First-principles data

- skippenite (Bi2Se2Te) (space group R-3m), +0.75% biaxial strain in the (0001) plane: GFN1-xTB (tight binding) frequency of the lowest Γ-point optical mode (negative values denote imaginary frequencies) 50.84 1/cm
- chalcopyrite AgInS2, shear strain of +4.5% between the [100] and [001] directions: B3LYP calculated min. direct gap 1.682 eV, total energy per atom referenced to zero strain 4.190 meV atom⁻¹, τ 1.142 GPa; vs measured: unstrained AgInS2 (chalcopyrite, I-42d): band gap 1.9 eV
- AlN (space group P63/mmc): LDA volume 8.2 Å^3/atom; vs measured: AlN (P63mc): volume 10.43 Å³/atom (diffraction)
- Ta-Mo compound Ta2Mo3 (space group No. 139), with the lattice vectors of W2Mo3: r²SCAN (remark: without LO-TO splitting) highest optical phonon frequency at Γ 283 1/cm
- Co-Mn compound CoMn (space group No. 221): r2SCAN-L density of electronic states g(E) within roughly 0.2 eV on either side of the Fermi level 0.793 states/eV per atom, ⟨v_F⟩ 3.288 10⁵ m/s, degree of spin polarisation around E_F 88.53 %, maximum local spin moment 2.983 μ_B
- La2Au (space group Fm-3m): OFR2 E_f -0.41 eV atom⁻¹
- CClN (space group No. 59), at 3 GPa: GW (G0W0 from PBE) calculated min. direct gap 8.783 eV
- GaAl3N3P (space group No. 8): PBEsol B_0 144 GPa
- Ta-Mo-Au compound TaMoAu2 (space group No. 65): PET-OMAD-S (machine-learned potential) volume 16.3 Å^3/atom
- beryllium copper gallium sulfide (BeCuGaS3) (space group No. 8), with the lattice vectors of BeCuGaSe3: HSE06 (remark: without LO-TO splitting) highest optical phonon frequency at Γ 484 1/cm
- La6SbAs3Se2 (space group No. 5), with the lattice vectors of Y6SbAs3Se2: PBEsol frequency of the lowest Γ-point optical mode (negative values denote imaginary frequencies) 72.21 1/cm
- Zr-Rh-Bi compound ZrRhBi (space group No. 216), under biaxial strain of -1% in the (001) plane: PBEsol (remark: doubtful) static ε_r 25.1
- lithium copper silicide (LiCu2Si) (space group No. 225): PET-OMAD-S (machine-learned potential) B_0 108 GPa
- tungsten molybdenum sulfide (WMoS4) (space group No. 8): r2SCAN+D3(BJ) volume 17.9 Å^3/atom
- RbBe2BO3F2 (space group No. 155): HSE06 calculated electronic band gap 7.73 eV; vs measured: optical gap 8.18 eV (UV absorption edge)
- magnesium nickel oxide (MgNiO2) (space group No. 47), -1.5% [001] uniaxial strain: r²SCAN net spin moment 0.00 μB per atom
- W-Rh compound W3Rh5 (space group No. 38), at 6 GPa: PBEsol (remark: without LO-TO splitting) highest optical phonon frequency at Γ 259 1/cm
- InAl3BiAs3 (space group Pm): HSE06 (remark: without LO-TO splitting) highest optical phonon frequency at Γ 358 1/cm
- Ta-Nb-Ru-Pt compound TaNb2Ru6Pt3 (space group No. 12): PBEsol E_f -0.43 eV atom⁻¹
- GeSe2 (space group P41212): PET-MAD-S 1.6 (machine-learned potential) (remark: without LO-TO splitting) highest optical phonon frequency at Γ 302 1/cm
- InAl2P2Sb (space group No. 119): PBEsol v_t (polycrystal) 2.975 km/s, Debye characteristic temperature from elastic data 338.3 K
- scandium barium tantalum oxide (ScBa2TaO6) (space group No. 38), with the lattice vectors of ScPb2TaO6: r²SCAN average nearest-neighbour interatomic distance 2.134 Å, mean distance d_avg of the 3 nearest atoms from the Ba site 2.773 Å
- BiPO4 (space group No. 63): DD-r2SCANH calculated electronic band gap 6.38 eV; vs measured: BiPO4 (phase not stated): band gap 3.7 eV
- Ti-Ru-Rh-Al compound TiRu2RhAl2 (space group No. 65), -1.2% [010] uniaxial strain: r²SCAN frequency of the lowest Γ-point optical mode (negative values denote imaginary frequencies) 139.2 1/cm